Simulation summary

Formula & Symmetry & System & Theory & Total (electronic + ionic) dielectric constant & observed \\
\hline
cubic RbTaF$_{6}$ & Fm$\bar{3}$m & -1% [001] uniaxial strain & r2SCAN meta-GGA & 3 & - \\
CdIn2S4 & I-42m & - & r2SCAN meta-GGA & 9 & CdIn2S4 (Fd-3m): static permittivity = 17 \\
tetragonal Cs$_{5}$AuO$_{2}$Se & P4/mmm & - & r²SCAN+D4 & 11 & - \\
LiZrPtGa & F-43m & - & GGA-PBEsol & 25 & - \\
monoclinic Lu$_{7}$InO$_{12}$ & Pm & fixed Sc$_{7}$InO$_{12}$ cell & r2SCAN meta-GGA & 15 & - \\
scheelite-type BaWO$_{4}$ & I4$_{1}$/a & biaxial ε$_{∥}$ = +1%, (001) plane & r2SCAN meta-GGA & 9 & unstrained BaWO4 (I41/a): static permittivity = 8.4 (powder, microwave permittivity measurement) \\
double perovskite LiLa$_{2}$TaO$_{6}$ & - & - & GGA-PBEsol & 31 & - \\
orthorhombic Zn$_{2}$AsN$_{3}$ & Cmc2$_{1}$ & - & r²SCAN+D4 & 11 & - \\
hexagonal CdHOBr & P6$_{3}$mc & (0001)-plane biaxial strain: +4.5%, cell clamped out of plane & GGA-PBEsol & 11 & - \\
ZnAlAsS & R3m & +3% biaxial strain in the (10-10) plane, other dimensions held & r2SCAN meta-GGA & 11 & - \\
rhombohedral KAuF$_{6}$ & R$\bar{3}$ & - & r²SCAN+D3(BJ)-ATM & 5 & - \\
cubic BaZrO3 & Pm-3m & +1.5% shear strain between [110] and [001] & SG4 & 71 & unstrained BaZrO3 (cubic perovskite, Pm-3m): static permittivity = 43 \\